HgAl₂PbCl₄ (C2/m, monoclinic) (on the lattice of HgIn2PbCl4) was studied in hybrid DFT (HSE06), where its calculated band gap equals 0.0 eV.
Within DFT (PBEsol), CsMg₄P₃ (P4/mmm, tetragonal) is found to have a static dielectric constant of 14.
GeSbSe3 (R-3) was studied in r²SCAN+D3(BJ), where its hole mass (harmonic mean over directions) equals 0.390 m_e and its highest zone-centre vibration of the computed cell equals 322.0 cm⁻¹.
Within DFT (r2SCAN), LuO₃ (Cmcm, orthorhombic) (+1% biaxial strain in the (001) plane) is found to have a density of states within about 0.2 eV of the Fermi level of 1.060 states/eV per atom, an energy relative to the unstrained cell of 0.984 meV/atom and a mean in-plane stress, positive in tension of 1.507 GPa.
CaZrP (P4/nmm) was studied in WC, where its calculated band gap equals 0.0 eV.
Within DFT-LDA, Hg₂SnSiAs₄ (I4̄, tetragonal) is found to have a volume of 25 Å³ per atom.
Ti₆RuAlC₄ (P6̄m2, hexagonal) was studied in DFT (r2SCAN), where its density of states within about 0.4 eV of the Fermi level equals 0.370 states/eV per atom.
Ta2SiC (P63/mmc) was studied in hybrid DFT (HSE06) (remark: without LO-TO splitting), where its highest zone-center phonon frequency equals 652 cm⁻¹.
Measurements on LiGaTe2 (I-42d) find a band gap of 2.41 eV. Within hybrid DFT (HSE06), LiGaTe₂ (P3m1, trigonal) is found to have a calculated band gap of 0.3 eV.
InGaAl₂N₄ (C2/m, monoclinic) (at 5 GPa) was studied in GW (G₀W₀@HSE06), where its calculated band gap equals 3.8 eV.
Ga₅AlN₄As₂ (P3m1, trigonal) was studied in DFT (PBEsol) (remark: without LO-TO splitting), where its highest zone-center phonon frequency equals 875 cm⁻¹.
Within DFT (r2SCAN), Lu₂In₂GaN₅ (R3̄m, rhombohedral) is found to have a static dielectric constant of 44.
Within rigid-ion Morse (force field), cuprite (Cu₂O) (-1.5% uniaxial strain along [110]) is found to have an energy relative to the unstrained cell of -0.918 meV/atom and a uniaxial stress, positive in tension of 1.290 GPa.
Within rVV10, AuGaTe₂ (P3m1, trigonal) (remark: without LO-TO splitting) is found to have a highest zone-center phonon frequency of 229 cm⁻¹.
Within optB88-vdW, HfSe (P6₃/mmc, hexagonal) is found to have a volume of 19 Å³ per atom.
Within hybrid DFT (HSE06), In₄Sn₃Pb (C222, orthorhombic) is found to have a volume of 28 Å³ per atom.
Within optB88-vdW, MnCuZn6 (P4/mmm) (+2% biaxial strain in the (001) plane) is found to have a net magnetic moment of 0.4 μB per atom.
Pd₂Te₂I₃Br (Pm, monoclinic) was studied in GAM, where its density of states within about 0.4 eV of the Fermi level equals 0.208 states/eV per atom.
Experiment gives unstrained SnCu (NiAs type, P63/mmc) a = 4.19, c = 5.08 Å. NiAs-type SnCu (P63/mmc) (-2.4% biaxial strain in the (10-10) plane) was studied in DFT (r2SCAN), where its lattice constant c equals 4.893 Å, its density equals 8.322 g/cm³, its mean distance to the nearest neighbour equals 2.567 Å, its shortest distance from Sn to its first shell of neighbours equals 2.687 Å, its longest distance from Sn to its first shell of neighbours equals 2.691 Å and its strain normal to the (10-10) plane equals 2.692 %.
Ba2TaSnO6 (P4/mmm) was studied in hybrid DFT (HSE06) (remark: without LO-TO splitting), where its highest zone-center phonon frequency equals 641 cm⁻¹.
Within DFT (PBEsol), Be₅Se₂Te₃ (I4̄m2, tetragonal) (at 3 GPa) (remark: without LO-TO splitting) is found to have a highest zone-center phonon frequency of 590 cm⁻¹.
Within BEEF-vdW, Y₄NbV₃Si₄ (I4̄2m, tetragonal) (remark: doubtful) is found to have a formation energy of -0.6 eV per atom.
Within DFT (PBEsol), AgCuGa2O4 (P-6m2) (remark: without LO-TO splitting) is found to have a highest zone-center phonon frequency of 724 cm⁻¹.
Ge₂Si (Imm2, orthorhombic) (-1.5% uniaxial strain along [001]) was studied in GFN1-xTB (tight binding), where its calculated smallest direct gap equals 0.631 eV.
Within DFT (r2SCAN), CsRbThBaS₄ (P2/m, monoclinic) (remark: without LO-TO splitting) is found to have a highest zone-center phonon frequency of 281 cm⁻¹.
Within DFT (r2SCAN), RaCaPd₂O₆ (P3m1, trigonal) is found to have a volume of 15 Å³ per atom.
Measurements on ZrN (Fm-3m) find a volume of 11.99 Å³/atom (diffraction). ZrN (P-62m) was studied in SevenNet-0 (machine-learned potential), where its volume equals 13 Å³ per atom.
Within DFT (PBEsol), V₂Ru₃Zn (P4/mmm, tetragonal) is found to have a density of states within about 0.4 eV of the Fermi level of 0.711 states/eV per atom.
Sc₄SnN₂Se (P6̄m2, hexagonal) was studied in DFT (PBEsol) (remark: doubtful), where its resistivity from phonons at 300 K (along c) equals 296.1 μΩ cm.
LiFeTi₂O₆ (R3, rhombohedral) was studied in DFT (r2SCAN) (remark: not the ground state; doubtful), where its mean electron effective mass equals 3.44 electron masses.
Within DFT-LDA, Ag₂ZnSiS₃Se (Cm, monoclinic) is found to have a volume of 20 Å³ per atom.
Within DSH, AlTaO4 (F-43m) is found to have a calculated band gap of 9.5 eV.